{"compound": "orthorhombic MgZn3SeTe3", "space_group": "Pmm2", "method": "PBEsol", "formation energy from the elements [eV per atom]": -0.6}
{"compound": "trigonal In4GaAlP6", "space_group": "P3m1", "method": "PET-OMAD-S+D3(BJ) (machine-learned potential)", "formation energy from the elements [eV per atom]": -0.2}
{"compound": "orthorhombic SrCuZn2In", "space_group": "Imm2", "method": "MACE-MPA-0 (machine-learned potential)", "formation energy from the elements [eV per atom]": -0.2}
{"compound": "K2NaAuF6", "space_group": "Fm-3m", "method": "PBEsol", "remark": "doubtful: a missing or small moment may come from starting with too little spin, or none", "formation energy from the elements [eV per atom]": -2.0}
{"compound": "LiBeBi", "space_group": "P63mc", "method": "PBEsol", "formation energy from the elements [eV per atom]": -0.1}
{"compound": "orthorhombic Ta5Cu", "space_group": "Cmmm", "method": "HSE06", "formation energy from the elements [eV per atom]": 0.1}
{"compound": "LaNiIn3", "space_group": "I-4m2", "method": "PBEsol", "formation energy from the elements [eV per atom]": -0.3}
{"compound": "monoclinic Pb4Hg2Se3Te3", "space_group": "Cm", "method": "AM05", "remark": "doubtful: it includes the strain energy of another functional's geometry", "formation energy from the elements [eV per atom]": -0.3}
{"compound": "La2Sc2Sn2N", "space_group": "I4/mmm", "method": "HSE06", "formation energy from the elements [eV per atom]": -1.2}
{"compound": "quartz (silicon dioxide)", "space_group": "P3221", "method": "LDA", "remark": "doubtful: it includes the strain energy of another functional's geometry", "formation energy from the elements [eV per atom]": -3.1, "expt.": "formation enthalpy = -910.6 kJ/mol, or -3.146 eV/atom (298.15 K, CODATA key value)"}
{"compound": "AgCuZnPbSe4", "space_group": "I-4", "method": "r²SCAN+rVV10+SOC", "remark": "doubtful: it includes the strain energy of another functional's geometry", "formation energy from the elements [eV per atom]": -0.3}
{"compound": "monoclinic Y4S2TeSeH4", "space_group": "C2/m", "method": "PBEsol", "formation energy from the elements [eV per atom]": -1.5}
{"compound": "rhombohedral RuAuBi2O6", "space_group": "R3", "method": "r2SCAN", "remark": "doubtful", "formation energy from the elements [eV per atom]": -0.9}
{"compound": "tetragonal InTiAl2Sb4", "space_group": "I-4", "method": "HSE06", "formation energy from the elements [eV per atom]": -0.2}
{"compound": "monoclinic Cs6Au2IBr3", "space_group": "C2", "method": "PET-OMat-S (machine-learned potential)", "formation energy from the elements [eV per atom]": -1.3}
{"compound": "Ti6As", "space_group": "P-31m", "method": "r2SCAN", "formation energy from the elements [eV per atom]": -0.1}
{"compound": "monoclinic Al5N2As3", "space_group": "Cm", "method": "WC", "remark": "doubtful: it includes the strain energy of another functional's geometry", "formation energy from the elements [eV per atom]": -0.7}
{"compound": "tetragonal K2MgCdAs2", "space_group": "P-4m2", "method": "LDA", "remark": "doubtful: it includes the strain energy of another functional's geometry", "formation energy from the elements [eV per atom]": -0.6}
{"compound": "orthorhombic Zn2PtO4", "space_group": "Cmmm", "method": "LDA", "remark": "doubtful: it includes the strain energy of another functional's geometry", "formation energy from the elements [eV per atom]": -1.3}
{"compound": "L12 Cu3Al", "space_group": "Pm-3m", "method": "LDA", "formation energy from the elements [eV per atom]": -0.2, "expt.": "Cu3Al (phase not stated): formation enthalpy = -16.8 kcal/mol (298 K)"}
{"compound": "hexagonal KHIBr", "space_group": "P63mc", "method": "r²SCAN+D3(BJ)", "formation energy from the elements [eV per atom]": -1.1}
{"compound": "Cs4AuI2Cl", "space_group": "P2/m", "method": "SevenNet-l3i5+D3(BJ) (machine-learned potential)", "formation energy from the elements [eV per atom]": -1.5}
{"compound": "trigonal ZrSn2S3Se3", "space_group": "P3m1", "method": "r²SCAN+rVV10", "remark": "doubtful: it includes the strain energy of another functional's geometry", "formation energy from the elements [eV per atom]": -0.9}
{"compound": "In4Al3As2Sb5", "space_group": "R3m", "method": "r2SCAN", "formation energy from the elements [eV per atom]": -0.3}